Calculations on a Te_Si^0 center in Cu2ZnSiSe2Te2 (Fmm2, #42) (32-atom cell) with DFT-PBEsol yield a mean outward displacement of first-shell atoms from the defect site of 0.334 Å and a maximum host-atom displacement of 0.532 Å.
Calculations on Ti5NbAl6(001) surface (Immm, #71) (11.9 Å film) with DFT-HSE06 yield a calculated E_gap of 0.00 eV.
Calculations on LaRh2Zn5(010) surface (Immm, #71) (7.5 Å film) with DFT-HSE06 yield a density of states within about 0.2 eV of the Fermi energy of 0.390 states/eV per atom.
With HSE06+D3(BJ), we obtain for a Ge_i^0 center in LaGeI (P-3m1, #164) (24-atom cell, from the pure elements) (remark: doubtful: it includes the strain energy of another functional's geometry) a defect formation enthalpy ΔHf of 2.17 eV.
With HISS, we obtain for Sr2RuH6(110) surface (Fm-3m, #225) (10.6 Å film) a calculated E_gap of 3.51 eV.
Calculations on Co5PdNi6 (Cmmm, #65) with DFT-PBEsol yield a magnetic moment per atom of 1.07 μ_B/atom.
Calculations on a Lu_Sn center in pyrite-type SnO2 (1 in 8) with DFT-PBEsol yield a ΔE_sub of -2.96 eV.
With r2SCAN+D3(BJ)-ATM, we obtain for a Ru_Cu center in L12 PdCu3 (1 in 24) a density of states within about 0.4 eV of the Fermi energy of 0.383 states/eV per atom, a degree of spin polarisation around EF of -9.26 % and a max. atomic spin moment ms of 1.744 μB.
Calculations on Ga4Si2TeSe (I-4) with DFT-HSE06 yield a mean atomic volume of 24.6 Å³/atom.
With PBEsol+DMFT, we obtain for a Zn_Pt center in PtPdAgGa (P4mm, #99) (25% Zn) a largest long-lived d-shell local moment in the paramagnetic state of 0.016 μB and a largest instantaneous d-shell moment m_inst of 0.676 μB.
With evGW0@r2SCAN, we obtain for In3Ga5P4As4 (Cm, #8) a calculated E_gap of 1.32 eV.
Calculations on PtNi3Si4 (P21/m) with DFT-r2SCAN yield a mean atomic volume of 12.7 Å³/atom.
Calculations on BaS3(100) surface (Aea2, #41) (10.3 Å film) with PBEsol+D3 yield a conduction band minimum below the vacuum level of 2.99 eV.
Calculations on an I_Se center in rocksalt ScSe (1 in 16) with BEEF-vdW yield a ΔE_sub of 2.25 eV.
With DFT-r2SCAN, we obtain for YScCuS2Te2O14 (P1, #1) (remark: doubtful: the cell and its end members may not have kept one structure) an energy of mixing ΔE_mix (reference states: Y2CuS2Te2O14 and Sc2CuS2Te2O14, both in space group P-1) of 20.30 meV atom⁻¹.
Calculations on TmPt3 (Pm-3m, #221) with LDA (VWN) yield a magnetic moment per atom of 0.46 μ_B/atom.
Calculations on BaSrAg2Sb2Se6 (Pm, #6) with DFT-PBEsol (remark: doubtful) yield an orientationally averaged effective hole mass (harmonic average) of 0.810 mₑ.
Calculations on TiAgAuGa (P4/nmm, #129) with DFT-r2SCAN yield a mean atomic volume of 16.9 Å³/atom.
With DFT-r2SCAN, we obtain for MoPt4 (I4/m) a density of states within about 0.2 eV of the Fermi energy of 0.874 states/eV per atom.
With HISS, we obtain for CaMnOS(100) surface (Cmc21, #36) (9.4 Å film) (remark: not the ground state) a calculated E_gap of 3.19 eV.
With DFT-PBEsol, we obtain for a Si_Ge center (4-fold site) in Sr2Pt4AlGe3 (P-4m2, #115) (1 in 12) a density of states within about 0.4 eV of the Fermi energy of 0.551 states/eV per atom.
With rVV10, we obtain for a Mo_W center (next to 2 S and 4 Se) in TaW3S5Se3 (Pm, #6) (1 in 6) a density of states within about 0.4 eV of the Fermi energy of 0.263 states/eV per atom.
With DD-RSH-CAM, we obtain for Pd substituting for V in tetragonal LaVO4 (I41/amd) (1 in 6) (remark: doubtful) a calculated widest gap in the density of states around EF of 3.873 eV. In experiments on undoped LaVO4 (monoclinic monazite, P21/c), the band gap is 3.5 eV (powder).
With r2SCAN+SOC, we obtain for Al substituting for Sn (6-fold site) in PdNiAu2Sn4 (P2/m) (1 in 16) (remark: doubtful: it includes the strain energy of another functional's geometry) a ΔE_sub of -0.27 eV.